First-principles data

- TaNi2 (space group I4/mmm), at 15 GPa: PET-MAD-S 1.6 (machine-learned potential) volume 12 Å³/atom; vs expt.: TaNi2 (I4/mmm) at ambient pressure: volume = 13.11 Å³/atom (diffraction)